* GaInAl₂N₄ (#123): GGA-PBEsol G_VRH 148.2 GPa, Hill-averaged Young's modulus 363.2 GPa, stiffness matrix element C11 460.8 GPa, stiffness matrix element C12 52.05 GPa, stiffness matrix element C13 153.4 GPa
* MoSeS (#12), -1% (100) biaxial strain: DFT-LDA hole effective mass mh* harmonically averaged over directions 0.864 m_0, energy difference ΔE with respect to the unstrained lattice 3.093 meV/atom, avg. in-plane stress (+ = tension) -2.735 GPa
* ScYGaN₃ (#156): HSE06 hybrid DFT calculated lowest direct bandgap 2.873 eV
* TiWNS (#187): DFT-LDA calculated band gap 0.00 eV
* LiAlCl₂Br₂ (#8): PBE+D3(BJ) E_f -1.60 eV atom⁻¹
* Cd₄Zn₂S₃Se₃ (#156): GGA-PBEsol lowest optical-branch frequency at the BZ center (negative for an imaginary mode) 24.02 1/cm
* β-TaNO (#14), -0.8% (010) biaxial strain: HSE06@PBE calculated band gap 3.20 eV [observed: unstrained TaNO (P21/c): band gap = 2.4 eV]
* Cr₂S₃ (#148), uniaxially strained by +2.4% along [0001]: r2SCAN meta-GGA calculated band gap 0.76 eV [observed: unstrained Cr2S3 (R-3): band gap = 0.98 eV (powder, UV-Vis absorption)]
* GaHg (#198), uniaxially strained by +2% along [001]: GGA-PBE theoretical density 9.669 g/cc, mean nearest-neighbor separation 2.917 Å, d_min(Ga–first shell) 2.917 Å, maximum first-shell Ga–neighbour separation r_max 3.710 Å, avg. transverse strain εT -1.055 %
* CuPt-ordered Ga₂AsSb (#160), uniaxially strained by +1.5% along [0001]: r2SCAN meta-GGA density of states N(E) averaged over approximately EF ± 0.2 eV 0.011 states/eV per atom, energy difference ΔE with respect to the unstrained lattice 1.960 meV/atom, uniaxial stress σ (positive in tension) 1.743 GPa
* Pd₃NiGe₂Si₂ (#6): MACE-MPA-0 (machine-learned potential) incompressibility 129 GPa
* TlGaSe2 (I222), +3% uniaxial strain along [010], other dimensions held: HSE06@PBE calculated band gap 1.07 eV [observed: unstrained TlGaSe2 (C2/c): band gap = 1.93 eV (indirect)]